First-principles data

Compound  Space group  Case  Method  Remark  Result  measured
Pt4Ni2Ge2Si  Amm2  -2% biaxial strain in the (001) plane  rSCAN  -  density of states N(E) averaged over approximately EF ± 0.2 eV 0.215 states/eV per atom  -
α-scandium  -  -  PET-OMAD-S (machine-learned potential)  -  atomic volume 23.6 Å³/atom  volume = 24.81 Å³/atom (diffraction)
Fe2CoNi  Fm-3m  -  vdW-DF-cx  -  magnetic moment per atom 1.96 Bohr magnetons per atom  -
Li2SO3  #9  -  r²SCAN  doubtful: it includes the strain energy of another functional's geometry  E_form -1.91 eV per atom  Li2SO3 (phase not stated): formation enthalpy = -1169 kJ/mol, or -2.0193 eV/atom
Sn3Ge3N8  #146  -0.8% (0001) biaxial strain  GGA-PBE  -  εzz (z normal to the (0001) plane) 0.399 %  -
alpha-cristobalite silica  -  under uniaxial strain of -1% in the [110] direction  PET-OMat-S (machine-learned potential)  -  atomic volume 15.1 Å³/atom  unstrained SiO2 (P41212): volume = 14.27 Å³/atom (diffraction)
Cs2Cu2TiSe4  P42/mcm  at 2 GPa  CHGNet 0.3.0 (machine-learned potential)  -  atomic volume 26.3 Å³/atom  Cs2Cu2TiSe4 (P42/mcm) at ambient pressure: volume = 27.08 Å³/atom (153 K, diffraction)
YInAlN3  P21  +1.2% shear strain between [100] and [010]  GGA-PBEsol  -  E_strain 0.428 meV per atom; stress in shear 0.808 GPa  -